Computed values

- Ag1 Bi1 P2 S6 [P-1]: r2SCAN+D4 calculated band gap 1.38 eV [experiment: band gap = 1.7 eV (powder, 295 K, diffuse reflectance)]
- mercury indium sulfide [Fd-3m], structure from r2SCAN relaxation: QSGW with the vertex calculated band gap 1.62 eV [experiment: band gap = 2.0 eV (spinel, 300 K, direct, optical)]
- rock-salt praseodymium arsenide: hybrid DFT (HSE06) (remark: 4f levels left out) calculated band gap 0.00 eV
- russellite bismuth tungstate, structure from r2SCAN relaxation: hybrid DFT (HSE06) calculated band gap 3.36 eV
- Br1 Fe1 O5 Te2 [P2<sub>1</sub>/c]: HSE06+D3 (remark: D3 may have made this false) calculated band gap 2.93 eV
- In1 K1 O6 Te2 [Pnma], structure from r2SCAN relaxation: r2SCAN with spin-orbit coupling calculated band gap 3.34 eV
- orpiment (arsenic(III) sulfide) [P2<sub>1</sub>/c], structure relaxed with r2SCAN+rVV10: DD-RSH-CAM with spin-orbit coupling calculated band gap 3.02 eV [experiment: band gap = 2.5 eV (monoclinic)]
- Ba3 Ge1 S5 [Pnma], structure relaxed with r2SCAN+rVV10: r2SCANh calculated band gap 3.15 eV [experiment: band gap = 3.0 eV (orthorhombic, single crystal)]
- L21 Ru<sub>2</sub>VGe: PBE0 calculated band gap 0.58 eV
- potassium metaborate [R-3c]: r2SCANh calculated band gap 5.68 eV
- defect chalcopyrite mercury gallium selenide: r2SCAN0 calculated band gap 2.79 eV [experiment: band gap = 1.95 eV (single crystal, photoelectric measurements)]
- zirconium trichloride [P6<sub>3</sub>/mcm]: B3LYP (remark: it relaxed far from the starting structure) calculated band gap 1.57 eV
- Ga2 Ru1 [Fddd]: hybrid DFT (HSE06) calculated band gap 0.57 eV [experiment: optical gap = 0.85 eV (298 K)]
- Ba6BiB3S12 [P21/c], on the r2SCAN+rVV10 structure: G₀W₀@r2SCAN, plus r2SCAN's shift by spin-orbit coupling calculated band gap 3.67 eV
- europium(II) fluoride [Fm-3m]: r2SCANh calculated band gap 1.34 eV
- CsBa2SnS4Cl [P21/c]: hybrid DFT (HSE06) calculated band gap 3.77 eV [experiment: CsBa2SnS4Cl (α, monoclinic): band gap = 2.6 eV]